First-principles data

compound & space group & case & method & result & lab value \\
\hline
Te & Pm-3m & - & HISS & computed band gap 0.00 eV & Te (trigonal, P3121): band gap = 0.32 eV (quoted from earlier literature) \\
FePd$_{4}$Au & Pmmm & spins parallel & mBEEF & net spin moment 0.73 Bohr magnetons per atom & - \\